DFT results

- Co₈P₈Te₅Se₃ (P1, #1): DFT (PBEsol) (remark: doubtful: the gap is so narrow that the bands may be inverted) me* 1.47 m_0
- In2AlN2As (P3m1): PET-OMat-S (machine-learned potential) average volume per atom 18.0 Å3/atom
- Cd2SiGeP3Sb (P1): PBEsol+D3(BJ) computed Eg^dir 0.707 eV
- V6TeSe (P-3): DFT (PBEsol) N(E) within ~0.4 eV of EF 0.635 states/eV per atom, energy difference ΔE with respect to the Pm3̄ ordered configuration -11.44 meV per atom
- TiReS₃Se (R3m, #160): rVV10 N(E) within ~0.2 eV of EF 0.659 states/eV per atom, spin polarization around the Fermi energy 36.18 %, G_Hill 22.92 GPa, Young's modulus (Voigt–Reuss–Hill average) 60.01 GPa, C11 124.5 GPa, C12 79.26 GPa
- GeH₃BCl₅PPb (P2₁/m, #11), under 1 GPa pressure: DFT-LDA me* 1.00 m_0
- Mo₆Al₇ (R3̄m, #166), +2% [0001] uniaxial strain: DFT (r2SCAN) a 5.005 angstrom, c 26.94 angstrom, density 6.516 g/cm^3, average distance from each atom to its closest neighbor 2.565 angstrom, d_min(Mo–first shell) 2.530 angstrom, longest Mo–neighbour distance in the first coordination sphere 3.155 angstrom
- C8H6N2S6 (P21/c), at 1 GPa: r²SCAN+D3(BJ)-ATM orientationally averaged effective hole mass (harmonic average) 0.978 m_0
- Au₄AgGa (Cmmm, #65): DFT (r2SCAN) N(E) within ~0.2 eV of EF 0.296 states/eV per atom, G_Hill 18.48 GPa, Young's modulus (Voigt–Reuss–Hill average) 52.95 GPa, polycrystalline Poisson's ratio ν (Hill average) 0.433, longitudinal sound speed in the polycrystalline material 3.169 km s⁻¹, isotropic aggregate VS 1.090 km s⁻¹
- Pd₃In₄ (C2/m, #12): DFT (r2SCAN) N(E) within ~0.2 eV of EF 0.364 states/eV per atom
- Ru₂Te (P6₃/mmc, #194): DFT (r2SCAN) computed bandgap 0.00 eV
- Mg4PbP2Sb2 (P4/mmm): PET-OMat-S (machine-learned potential) C11 73.53 GPa, C12 27.23 GPa, C13 26.27 GPa, C33 50.25 GPa, C44 -8.87 GPa
- Sc₂ZrTiCo₄ (P4/mmm, #123): DFT (PBEsol) (remark: without LO-TO splitting) highest Γ-point phonon frequency 308 cm⁻¹
- RhRu6Pt (P-6m2): DFT (r2SCAN) bulk modulus 326 GPa
- Ba₃SrW₂O₆F₈ (P1, #1): DFT-LDA (remark: doubtful) me* 1.99 m_0
- Ti₃VC₂P₂ (P3̄m1, #164): PET-OMat-S (machine-learned potential) G_Hill 129.3 GPa, Young's modulus (Voigt–Reuss–Hill average) 315.7 GPa, max. Γ phonon freq. (computed cell) 594.2 cm⁻¹, energy difference ΔE with respect to the P3m1 ordered configuration 0.131 meV per atom, polycrystalline Poisson's ratio ν (Hill average) 0.221, longitudinal sound speed in the polycrystalline material 8.694 km s⁻¹
- HgInPSe (R3m): DFT (r2SCAN) C33 113.1 GPa, C44 20.01 GPa, polycrystalline Poisson's ratio ν (Hill average) 0.324, longitudinal sound speed in the polycrystalline material 3.736 km s⁻¹, isotropic aggregate VS 1.906 km s⁻¹, elastic-constant Debye temperature TD 210.9 K
- CaCo₃V₄O₁₂ (Im3̄, #204): BEEF-vdW (remark: doubtful) N(E) within ~0.4 eV of EF 0.832 states/eV per atom, spin polarization around the Fermi energy -22.34 %
- Li₃RhH₆ (C2/m, #12): MS2 (remark: doubtful: it includes the strain energy of another functional's geometry) heat of formation -0.43 eV per atom
- FrKScAgCl₆ (F4̄3m, #216): hybrid DFT (HSE06) heat of formation -1.90 eV per atom
- Mg2Sc2Au (I4/mmm): PET-OMat-S (machine-learned potential) average volume per atom 21.9 Å3/atom
- Ti3Cu4 (I4/mmm): AM05 N(E) within ~0.2 eV of EF 0.562 states/eV per atom, spin polarization around the Fermi energy -0.17 %, largest local magnetic moment (spin contribution) 0.224 μB; vs lab value: ordered moment 0.17 μB (single crystal, for Ti, 5 K, single-crystal neutron diffraction)
- Mg₂Pt₉Ni (P4/mmm, #123): PET-OMat-S (machine-learned potential) frequency of the lowest Γ-point optical mode (negative values denote imaginary frequencies) 54.01 cm⁻¹
- C₈H₉NSe (P1̄, #2): r²SCAN+D3(BJ) longest C–neighbour distance in the first coordination sphere 1.497 angstrom
- Ni₄Co₂AuIn₃ (Pm, #6), +0.75% isotropic strain within the (001) plane: SevenNet-l3i5 (machine-learned potential) average volume per atom 15.9 Å3/atom
- ScZrNO₂ (Imma, #74): DFT-LDA (remark: doubtful: it includes the strain energy of another functional's geometry) heat of formation -2.92 eV per atom
- ErOF (erbium oxyfluoride) (Cmme, #67): WC computed bandgap 0.00 eV
- BePbN₂ (I4̄2d, #122): DFT (r2SCAN) average volume per atom 11.9 Å3/atom
- Ba₃IrO₆ (C2/m, #12), -1.2% isotropic strain within the (010) plane: DFT (r2SCAN) magnetic moment 0.30 μB per atom
- BaZnIn (C2/m, #12): WC N(E) within ~0.2 eV of EF 0.782 states/eV per atom
- MgZn3SeTe3 (P3m1): PET-MAD-S 1.6 (machine-learned potential) C44 15.97 GPa, polycrystalline Poisson's ratio ν (Hill average) 0.301, longitudinal sound speed in the polycrystalline material 3.801 km s⁻¹, isotropic aggregate VS 2.028 km s⁻¹, elastic-constant Debye temperature TD 221.4 K
- Rb2SnSb2 (Ibam): hybrid DFT (HSE06) average volume per atom 44.0 Å3/atom